With GGA-PBEsol, we obtain for HfTaC₂ in P4/nmm (lattice parameters set to HfZrC₂ values) an intrinsic resistivity at 300 K of 49 μΩ-cm.
With GGA-PBEsol, we obtain for ZrHfCN in P4/mmm (lattice parameters set to TiHfCN values) an intrinsic resistivity at 300 K of 9 μΩ-cm.
Calculations on hcp zinc metal with GGA-PBEsol yield an intrinsic resistivity at 300 K of 5 μΩ-cm. Experimentally, Zn (P63/mmc) has a resistivity of 5.916 μΩ cm (hcp, polycrystal, 293 K).
With r²SCAN, we obtain for Pt₂GeSi in P4/mmm (lattice parameters set to Ru₂GeSi values) an intrinsic resistivity at 300 K of 12 μΩ-cm.
Calculations on AgCuSb2 in P-3m1 with GGA-PBEsol yield an intrinsic resistivity at 300 K of 15 μΩ-cm.
Calculations on Cu₂RhPt in I4/mmm (lattice parameters set to Ru₂RhPt values) with GGA-PBEsol yield an intrinsic resistivity at 300 K of 21 μΩ-cm.
Calculations on B2 YZn in Pm3̄m (uniaxial [001] strain of +1.5%) with r²SCAN yield an intrinsic resistivity at 300 K of 41 μΩ-cm. In experiments on unstrained YZn (β' (ordered beta-brass type), Pm-3m), the resistivity is 30 μΩ cm (single crystal, 298 K, approximate value).
Calculations on TaNb in P4/nmm (on the lattice of TaMo) with GGA-PBEsol yield an intrinsic resistivity at 300 K of 13 μΩ-cm. Experimentally, unstrained Nb0.5Ta0.5 (alloy, Im-3m) has a resistivity of 16.66 μΩ cm (300 K, drawn wire).
Calculations on rocksalt tantalum(IV) carbide in Fm3̄m (at 4 GPa) with GGA-PBEsol yield an intrinsic resistivity at 300 K of 14 μΩ-cm. When TaC (NaCl type, Fm-3m) at ambient pressure is measured, the resistivity is 30 μΩ cm.
With GGA-PBEsol, we obtain for L12 TiPd₃ an intrinsic resistivity at 300 K of 12 μΩ-cm.
Calculations on AlB2-type scandium diboride in P6/mmm (ε_biax = -1.6% in the (101̄0) plane) with r²SCAN yield an intrinsic resistivity at 300 K of 8 μΩ-cm. Measurements on unstrained ScB2 (P6/mmm) find a resistivity of 15 μΩ cm (295 K).
With GGA-PBEsol, we obtain for NbTiMo₂ in Cmmm (lattice parameters set to NbWMo₂ values) an intrinsic resistivity at 300 K of 16 μΩ-cm.
Calculations on fcc Ca in Fm-3m (at 1 GPa) with GGA-PBEsol yield an intrinsic resistivity at 300 K of 12 μΩ-cm. In the lab, Ca (Fm-3m) at ambient pressure shows a resistivity of 3.42 μΩ cm (298 K).
Calculations on B1 scandium monoarsenide with r²SCAN yield an intrinsic resistivity at 300 K of 18 μΩ-cm. In experiments on it, the resistivity is 219 μΩ cm (powder, 300 K, four-lead).
Calculations on Ag in Fm-3m with GGA-PBEsol yield an intrinsic resistivity at 300 K of 2 μΩ-cm. As measured, it has a resistivity of 1.63 μΩ cm (fcc).
With GGA-PBEsol, we obtain for TiMo3 in P4/mmm an intrinsic resistivity at 300 K of 7 μΩ-cm.